First-principles data

- SiSeO [P3$_{1}$, no. 144]: DD-r2SCANH calculated smallest direct gap 5.171 eV
- RuMgO$_{4}$ [I4$_{1}$/a, no. 88]: MS1 (remark: doubtful: it includes the strain energy of another functional's geometry) formation energy -1.39 eV per atom
- Hg$_{5}$PbS$_{2}$Te$_{4}$ [P3m1, no. 156]: PET-OMat-S (machine-learned potential) formation energy -0.12 eV per atom
- Li7NbO6 [R3]: rVV10 (remark: doubtful: it includes the strain energy of another functional's geometry) formation energy -2.35 eV per atom
- stannite Cu2HgSiTe4 [I-42m]: HSE06 calculated smallest direct gap 0.872 eV
- Ni$_{3}$Co$_{4}$Pt [P3m1, no. 156]: HSE06 calculated band gap 0.00 eV
- Ni$_{6}$PdFe$_{5}$ [Cmmm, no. 65], uniaxial strain ε = -4.5% along [100]: PBEsol magnetic moment 1.43 μB per atom
- ZnLiSrAs$_{2}$ [I$\bar{4}$m2, no. 119]: MS-B86bl (remark: doubtful: it includes the strain energy of another functional's geometry) formation energy -0.73 eV per atom
- Lu$_{2}$YFr$_{3}$S$_{6}$ [C2/m, no. 12], 4 GPa: r2SCAN volume 27.0 Å³ per atom
- InAg6Al [P4/mmm]: HSE12s calculated band gap 0.00 eV
- HgF [P63mc]: r2SCAN+D3(BJ) volume 17.1 Å³ per atom; vs measured: HgF (I4/mmm): volume = 18.25 Å³/atom (diffraction)
- CuAu$_{2}$Ge$_{4}$ [R$\bar{3}$m, no. 166]: HISS calculated band gap 0.00 eV